Calculations on EuBi2O4I [P4/mmm] with HSE (remark: doubtful) yield a calculated band gap of 2.13 eV.
With HSE06+D3(BJ), we obtain for orthorhombic DySBr [Pmmn, orthorhombic] a calculated band gap of 3.35 eV.
Calculations on rhombohedral InS [R3m, rhombohedral] (on the lattice of InSe) with r2SCANh yield a calculated band gap of 1.34 eV. Measurements on unstrained InS (Pnnm) find a band gap of 1.9 eV (single crystal, 300 K, optical measurements).
Calculations on tetragonal VGeO₄ [I4̄, tetragonal] (-3% uniaxial strain along [001], other dimensions held) with HISS yield a calculated band gap of 3.99 eV.
Calculations on monoclinic Ge₂PtS₆ [C2/m, monoclinic] with HISS yield a calculated band gap of 2.20 eV.
With HSE, we obtain for tetragonal Hf₂WSb [P4/mmm, tetragonal] a calculated band gap of 0.00 eV.
With HSE, we obtain for r-BN (at 2 GPa) a calculated band gap of 5.27 eV. In experiments on BN (3-layer polytype, R3m) at ambient pressure, the optical gap is 5.95 eV (8 K, micro-photoluminescence).
Calculations on orthorhombic ordered Rb₀.₅Na₀.₅AuSe₀.₅S₀.₅ [Amm2, orthorhombic] with HSE yield a calculated band gap of 2.44 eV.
With HSE, we obtain for cubic CaPdF₆ [Fm3̄m, cubic] (+3% biaxial strain in the (111) plane) a calculated band gap of 4.29 eV.
Calculations on chalcopyrite BeSiN2 [I-42d] with GW (G₀W₀@HSE06) yield a calculated band gap of 5.37 eV.
Calculations on cubic CoSn₂ [Fm3̄m, cubic] (+1% biaxial strain in the (001) plane, other dimensions held) with HSE yield a calculated band gap of 0.00 eV.
Calculations on hexagonal Ag₂Te [P6₃/mmc, hexagonal] with HSE yield a calculated band gap of 0.00 eV. Measurements on Ag2Te (P21/c) find a band gap of 0.03 eV (p-type sample, from transport analysis assuming acoustic phonon scattering (r = 0)).
Calculations on cubic OsSn [P2₁3, cubic] with r²SCAN yield a calculated band gap of 0.20 eV.
With HSE, we obtain for LiAlS2 [I-42d] a calculated band gap of 4.59 eV.
With rVV10, we obtain for Hf6Te3Se [Amm2] a calculated band gap of 0.00 eV.
Calculations on monoclinic SOCl₂ [P2₁/m, monoclinic] (at 1 GPa) with LDA yield a calculated band gap of 3.00 eV.
Calculations on cubic GaP [Pa3̄, cubic] with r²SCAN yield a calculated band gap of 0.54 eV. In the lab, GaP (phase not stated) shows a band gap of 2.24 eV (indirect, approximate).
Calculations on tetragonal ordered Mg₀.₂₅Hg₀.₇₅S [I4̄2m, tetragonal] with revTPSS yield a calculated band gap of 0.55 eV.
Calculations on cubic ordered Al₀.₂₅In₀.₇₅N [P4̄3m, cubic] with r2SCAN+D4 yield a calculated band gap of 0.87 eV.
With HSE, we obtain for ZrInAl2 [I-4m2] a calculated band gap of 0.00 eV.
With HSE, we obtain for tetragonal Cs₂SnCl₅I [I4mm, tetragonal] (on the lattice of Cs2GeCl5I) a calculated band gap of 2.82 eV.
With HSE, we obtain for cubic CsRbAuBr [F4̄3m, cubic] a calculated band gap of 3.69 eV.
Calculations on monoclinic Sc₃Hf₂ZrNi₆ [C2/m, monoclinic] with GGA-PBEsol yield a calculated band gap of 0.00 eV.
Calculations on cubic MgYIr₄ [F4̄3m, cubic] with LDA yield a calculated band gap of 0.00 eV.
Calculations on tetragonal InO [I4/mmm, tetragonal] with evGW0@r2SCAN yield a calculated band gap of 1.58 eV.
With SOGGA, we obtain for ceria (CeO₂) [Fm3̄m, cubic] (-1.5% uniaxial strain along [001]) a calculated band gap of 1.99 eV. In experiments on unstrained CeO2 (Fm-3m), the band gap is 3.2 eV (approximate value).
With HSE, we obtain for tetragonal ordered Cd₀.₅Mg₀.₅Se [P4/mmm, tetragonal] a calculated band gap of 0.38 eV.
With GGA-PBEsol, we obtain for triclinic In₃BiSb₄O₁₂ [P1, triclinic] a calculated band gap of 2.15 eV.
With HSE, we obtain for tetragonal Ti₃Au [P4/mmm, tetragonal] (+1% biaxial strain in the (001) plane) a calculated band gap of 0.00 eV. Experimentally, unstrained Ti3Au (A15, Pm-3n) has a band gap of 0 eV (a metal, no gap).
Calculations on monoclinic Ni₂GeO₆ [C2/m, monoclinic] with HSE yield a calculated band gap of 2.73 eV.
Calculations on Ruddlesden-Popper Ba₂SnO₄ (+1% uniaxial strain along [001]) with DD-RSH-CAM yield a calculated band gap of 5.56 eV.
With HSE, we obtain for cubic TiTaMnPt [F4̄3m, cubic] a calculated band gap of 0.00 eV.